DFT results

When unstrained AgAlSe2 (chalcopyrite, I-42d) is measured, the band gap is 2.55 eV.
Task: estimate the LDA result for chalcopyrite AgAlSe2 (space group I-42d) (+0.5% uniaxial strain along [001]).
Answer: calculated bandgap 1.00 eV

In experiments on SnS (phase not stated), the band gap is 1.1 eV (indirect, bulk).
Task: estimate the HLE17 result for beta-SnS.
Answer: calculated bandgap 1.00 eV

Q: What does r²SCAN+rVV10 give for RuPt2Ni2Ga5 (space group P4mm)?
A: The calculated bandgap is 0.00 eV.

Task: estimate the HSE06+D3 result for C4H8N2O4 (space group C2/m).
Answer: calculated bandgap 4.43 eV

Q: What does HSE06 give for MnRh2Pt6 (space group C2/m) (on the lattice of MnRh2Ni6)?
A: The calculated bandgap is 0.00 eV.

Task: estimate the HSEsol result for YSc2Ga2N5 (space group R3m).
Answer: calculated bandgap 1.80 eV

Q: What does HSE06+D3 give for triclinic C9H8BrNS (space group P-1) (P = 0.5 GPa) (remark: doubtful: the cells may differ in a second way, such as a distortion that only some of them made, so their differences needn't come from the stated change)?
A: The calculated bandgap is 2.97 eV.

Q: What does PBE0 give for trigonal Sn4Pb2STe5 (space group P3m1) (-3% uniaxial deformation along [11-20]) (remark: doubtful: the cells may differ in a second way, such as a distortion that only some of them made, so their differences needn't come from the stated change)?
A: The calculated bandgap is 0.86 eV.

Q: What does HSE06 give for orthorhombic MgZr4N5 (space group Immm) (+3% equibiaxial strain in (001), other strain components zero)?
A: The calculated bandgap is 0.00 eV.

Q: What does N12 give for tetragonal Sr4GeTeSe4 (space group I4/m) (at the lattice parameters of Ca4GeTeSe4)?
A: The calculated bandgap is 1.33 eV.

Q: What does HSEsol give for rhombohedral Ca2Ir3Si (space group R-3m)?
A: The calculated bandgap is 0.00 eV.

In the lab, unstrained ZnSnO3 (R-3) shows an optical gap of 3.7 eV (at an unstated temperature, by optical absorption).
Task: estimate the HSE06 result for ilmenite ZnSnO3 (applied [11-20]–[0001] shear of +1.5%).
Answer: calculated bandgap 3.29 eV